Simulation summary

r2SCAN run on CsBa3(N3)Te3 [P2/m] finished: volume = 36.6 Å³/atom
HSE06+D3 run on delafossite copper(I) gallium oxide finished: volume = 10.7 Å³/atom; vs lab value: volume 11.32 Å³/atom (diffraction)
r2SCAN run on monoclinic Al2MgLa2S7 [P21, monoclinic] finished: volume = 24.4 Å³/atom
r2SCAN run on hexagonal PbRhTb [P-62m, hexagonal] finished: volume = 21.8 Å³/atom
r2SCAN run on NaVN2 [I-42d] finished: volume = 13.4 Å³/atom
PBEsol run on NaSrBi2O6 [Pmc21] finished: volume = 14.3 Å³/atom
r2SCAN run on cubic lithium cesium tungstate [F-43m, cubic] finished: volume = 21.6 Å³/atom
r2SCAN run on rhombohedral TiNa2TeO6 [R3, rhombohedral] finished: volume = 12.4 Å³/atom
r2SCAN run on tetragonal PtRuTh2Sb4 [P-4m2, tetragonal] finished: volume = 24.5 Å³/atom
vdW-DF-cx run on BaGeCl4 [P21] finished: volume = 27.1 Å³/atom
r2SCAN run on BaCdOSe [P63mc] finished: volume = 25.5 Å³/atom
r²SCAN+rVV10 run on cubic MgBa2SeO6 [Fm-3m, cubic] finished: volume = 12.5 Å³/atom
r2SCAN run on orthorhombic AlTm2Si2 [Immm, orthorhombic] finished: volume = 19.4 Å³/atom; vs lab value: volume 19.32 Å³/atom (diffraction)
r2SCAN run on trigonal Hf2CO2 [P-3m1, trigonal] finished: volume = 11.7 Å³/atom
r2SCAN run on cubic Ga3RuSc [Pm-3m, cubic] finished: volume = 16.0 Å³/atom
r2SCAN run on orthorhombic MgY2BaO5 [Immm, orthorhombic] finished: volume = 13.8 Å³/atom
r2SCAN run on orthorhombic Al8Sc4H [Amm2, orthorhombic] finished: volume = 16.8 Å³/atom
r2SCAN run on orthorhombic potassium pentafluorotellurate(IV) [Pnma, orthorhombic] finished: volume = 16.8 Å³/atom; vs lab value: KTeF5 (Pbcm): volume 17.39 Å³/atom (diffraction)
r2SCAN run on tetragonal dimolybdenum boride [I4/mcm, tetragonal] finished: volume = 12.1 Å³/atom; vs lab value: volume 12.15 Å³/atom (diffraction)
r2SCAN run on cubic TaHf3 [Fm-3m, cubic] finished: volume = 21.1 Å³/atom
r2SCAN run on orthorhombic IrLaSi2 [Cmcm, orthorhombic] finished: volume = 19.4 Å³/atom
r²SCAN+rVV10 run on monoclinic GdIBr2 [C2/m, monoclinic] finished: volume = 38.3 Å³/atom
r²SCAN+rVV10 run on cubic lithium tetrathioantimonate [P-43m, cubic] finished: volume = 27.6 Å³/atom
r²SCAN+rVV10 run on PtTe [R-3m] finished: volume = 23.8 Å³/atom; vs lab value: volume 22.65 Å³/atom (diffraction)
r2SCAN run on trigonal MoTiGeC [P3m1, trigonal] finished: volume = 13.3 Å³/atom
r2SCAN run on trigonal VLi2O2 [P-3m1, trigonal] finished: volume = 8.6 Å³/atom
r2SCAN run on K2NaAlH6 [Fm-3m] finished: volume = 13.0 Å³/atom
r2SCAN run on Pd5HgP [P4/mmm] finished: volume = 15.7 Å³/atom
r²SCAN+rVV10 run on LiRu2Al3 [P4/mmm] finished: volume = 13.7 Å³/atom
r2SCAN run on monoclinic yttrium oxysulphate [C2/c, monoclinic] finished: volume = 11.8 Å³/atom
r2SCAN run on orthorhombic bismuth orthophosphate [Pbcn, orthorhombic] finished: volume = 12.2 Å³/atom; vs lab value: BiPO4 (P21/m): volume 13.44 Å³/atom (diffraction)
r²SCAN+rVV10 run on monoclinic CoSbSe [P21/c, monoclinic] finished: volume = 18.3 Å³/atom